{"formula": "TiNi2Ga", "sg": "P4/mmm, No. 123", "xc": "PET-OMat-S (machine-learned potential)", "elastic constant C44 [GPa]": 54.24, "Poisson's ratio (Hill average)": 0.386, "longitudinal speed of sound in a polycrystal [km/s]": 5.166, "transverse speed of sound in a polycrystal [km/s]": 2.223, "elastic Debye temperature [K]": 317.6}
{"formula": "Au4AgSb", "sg": "Cmmm, No. 65", "xc": "LDA (VWN)", "density of states within about 0.2 eV of the Fermi level [states/eV per atom]": 0.312}
{"formula": "NbSTe", "sg": "Cm, No. 8", "case": "under 1.5 GPa", "xc": "SOGGA", "remark": "doubtful: the average over energy may be far from the value at the Fermi level itself, and can even change the other way", "density of states within about 0.4 eV of the Fermi level [states/eV per atom]": 0.715}
{"formula": "ScGaAl2O6", "sg": "P-3m1", "xc": "SevenNet-l3i5+D3(BJ) (machine-learned potential)", "volume [Å³/atom]": 10.1}
{"formula": "FeMnSe3", "sg": "P21/m, No. 11", "xc": "HSE", "net magnetic moment [μB/atom]": 1.07}
{"formula": "TiNi4Al5", "sg": "P4/mmm, No. 123", "case": "(001) in-plane biaxial strain of +2%, no out-of-plane cell relaxation", "xc": "TPSS", "density of states within about 0.2 eV of the Fermi level [states/eV per atom]": 0.512, "energy relative to the unstrained cell [meV/atom]": 9.719, "mean in-plane stress, positive in tension [GPa]": 6.296}
{"formula": "Cs2HgF6", "sg": "Fm-3m, No. 225", "xc": "GGA-PBEsol", "density of states within about 0.2 eV of the Fermi level [states/eV per atom]": 1.101}
{"formula": "ordered Zn0.5Cd0.5Se0.5Te0.5", "sg": "P3m1, No. 156", "xc": "GGA-PBEsol", "volume [Å³/atom]": 28.1}
{"formula": "3R-silver indium oxide", "xc": "r²SCAN", "lattice constant a [Å]": 3.290, "lattice constant c [Å]": 18.96, "density [g/cm³]": 7.138, "mean distance to the nearest neighbour [Å]": 2.108, "shortest distance from Ag to its first shell of neighbours [Å]": 2.082, "longest distance from Ag to its first shell of neighbours [Å]": 2.082, "experiment": "a = 3.276, c = 18.875 Å (3-layer polytype, powder X-ray diffraction)"}
{"formula": "O3-NaScO2", "case": "under +2.25% shear between [0001] and [1-100]", "xc": "DD-RSH-CAM", "onset of strong absorption (10 per μm) [eV]": 8.358, "reflectance at 589 nm [%]": 7.283, "refractive index at 589 nm": 1.739, "extinction coefficient at 589 nm": 0.000, "refractive index at 193 nm": 1.961, "extinction coefficient at 193 nm": 0.000}
{"formula": "C10H4Cl4N2O2", "sg": "C2/c", "xc": "DFT-LDA", "theoretical smallest direct gap [eV]": 2.490}
{"formula": "Sr2PdH4", "sg": "I4/mmm, No. 139", "xc": "SOGGA11", "bulk modulus [GPa]": 31}